First-principles data

According to PBEsol, In2Ga3Sb5 (indium gallium antimonide) [R3m] has a theoretical density of 5.611 g cm⁻³, an average nearest-neighbor distance ⟨dNN⟩ of 2.692 Å, a cell parameter a of 4.441 Å, a lattice parameter c of 54.47 Å and a mean Sb-site bond distance (CN = 4) of 2.722 Å.
According to PBEsol, Ir2PtRuSi4 (iridium platinum ruthenium silicide) [Pm] has a theoretical density of 11.77 g cm⁻³, an average nearest-neighbor distance ⟨dNN⟩ of 2.413 Å, a cell parameter a of 5.568 Å, a lattice parameter b of 3.173 Å, a lattice parameter c of 6.332 Å and a β (conventional cell) of 90.14 deg.
According to PBE+D3(BJ), copper dichloride (CuCl2) [P4/mmm] has a theoretical density of 2.981 g cm⁻³, an average nearest-neighbor distance ⟨dNN⟩ of 2.247 Å, a cell parameter a of 4.494 Å, a lattice parameter c of 3.709 Å and a minimum Cu–neighbor distance d_min of 2.247 Å. When CuCl2 (C2/m) is measured, the density is 3.39 g/cm³ (293 to 298 K).
According to PBEsol, Ga2In3N3As2 [Imm2] has a theoretical density of 6.306 g cm⁻³, an average nearest-neighbor distance ⟨dNN⟩ of 2.210 Å, a cell parameter a of 3.637 Å, a lattice parameter b of 3.758 Å, a lattice parameter c of 26.04 Å and a mean N-site bond distance (CN = 4) of 2.120 Å.
At the PBEsol level, zinc-blende boron monophosphide shows a theoretical density of 3.003 g cm⁻³, an average nearest-neighbor distance ⟨dNN⟩ of 1.958 Å, a cell parameter a of 4.521 Å and a mean P-site bond distance (CN = 4) of 1.958 Å. In experiments on it, the density is 2.97 g/cm³ (cubic, theoretical density) and a = 4.538 Å (zinc blende, single crystal, 100 K, single-crystal XRD).
At the PBE level, CoCu [P-6m2] shows a theoretical density of 8.858 g cm⁻³, an average nearest-neighbor distance ⟨dNN⟩ of 2.494 Å, a cell parameter a of 2.494 Å, a lattice parameter c of 4.264 Å and a mean Cu-site bond distance (CN = 12) of 2.533 Å.
According to rev-vdW-DF2, BaGeH4 [P4/nmm] has a theoretical density of 4.450 g cm⁻³, an average nearest-neighbor distance ⟨dNN⟩ of 2.126 Å, a cell parameter a of 4.081 Å, a lattice parameter c of 9.588 Å and an average distance from the H site to its first coordination shell of 2.560 Å.
At the rev-vdW-DF2 level, GaN [P63/mmc] shows a theoretical density of 4.395 g cm⁻³, an average nearest-neighbor distance ⟨dNN⟩ of 1.849 Å, a cell parameter a of 3.203 Å, a lattice parameter c of 7.121 Å and a mean Ga-site bond distance (CN = 3) of 1.849 Å. In the lab, GaN (wurtzite, P63mc) shows a density of 6.095 g/cm³ (300 K).